DFT results

When a film, in (001) orientation, of TaSi₂ (thickness ≈ 8 Å) is calculated with PBE+SOC, the density of states N(E) averaged over approximately EF ± 0.2 eV is 0.381 states/eV per atom. Measurements on Au (Fm-3m) find a vacancy formation energy of 0.97 eV. We ran AM05 on a neutral vacancy (VAu) in Au (space group Fm3̄m) (27-atom supercell, referenced to the pure elements) (remark: doubtful: it includes the strain energy of another functional's geometry) and found that its E_form is 1.48 eV. When the (112̄0) facet of PbSnSSe (space group R3m) (6.3 Å thin film) is calculated with DFT (LDA) (remark: doubtful: it includes the strain energy of another functional's geometry), the surface energy per unit area is 0.53 J m⁻². When an arsenic dopant on a silicon site (AsSi) (site 6 of 8) in Ge₃Si₄ (space group Imm2) (site fraction 1/16) is calculated with DFT (r2SCAN) (remark: doubtful: it includes the strain energy of another functional's geometry), the substitution energy E_sub is 0.55 eV. We ran r2SCAN+rVV10 on a sheet of W2MoS3Se3 (space group Cm) (1 layer) (remark: doubtful: it includes the strain energy of another functional's geometry) and found that its E_f is -0.75 eV per atom. Experiment gives TaN (P-62m) a volume of 11.34 Å³/atom (diffraction). When TaN (space group P6̄2m) is calculated with r2SCAN+SOC, the volume is 11.3 Å3/atom. When FePt2Ni3 (space group P4/mmm) is calculated with DFT-PBEsol (remark: doubtful), the incompressibility is 237 GPa. We ran MACE-MPA-0 (machine-learned potential) on Nb5SbO6 (space group I4/mmm) (remark: doubtful: the cell and its end members may not have kept one structure) and found that its mixing enthalpy with respect to Pm3̄m NbO and Pm3̄m SbO is 55.53 meV atom⁻¹. We ran DFT-PBE on ZrTiGe₂ (space group Amm2) and found that its volume is 17.8 Å3/atom. In experiments on CdS (P63mc), the electron affinity is 4.5 eV (n-type). We ran HSE06@PBE on the (101̄0) facet of greenockite (CdS) (3.6 Å thin film) and found that its conduction band minimum below the vacuum level is 3.59 eV. When Al₆As₅P (space group Cm) is calculated with DFT-PBE, the volume is 23.1 Å3/atom. As measured, CuInSe2 (chalcopyrite, I-42d) has an electron affinity of 4.7 eV. We ran DFT (LDA) on the (110) surface of chalcopyrite CuInSe2 (space group I-42d) (6.1 Å film) and found that its conduction band minimum below the vacuum level is 4.66 eV. We ran DFT-PBE on the (110) facet of TiMnZnPb (space group Pmm2) (7.1 Å thin film) (remark: doubtful) and found that its magnetic moment per atom is 0.62 μB/atom. We ran DFT (r2SCAN) on the (100) facet of YCuAsP (space group P4/nmm) (7.6 Å thin film) and found that its density of states N(E) averaged over approximately EF ± 0.2 eV is 0.334 states/eV per atom. We ran DFT (LDA) on SrSi₆ (space group Cmcm) and found that its E_f is -0.16 eV per atom. We ran HSE06@PBE on the (112̄0) facet of NaYS₂ (space group R3̄m) (9.8 Å thin film) and found that its conduction band minimum below the vacuum level is 2.35 eV.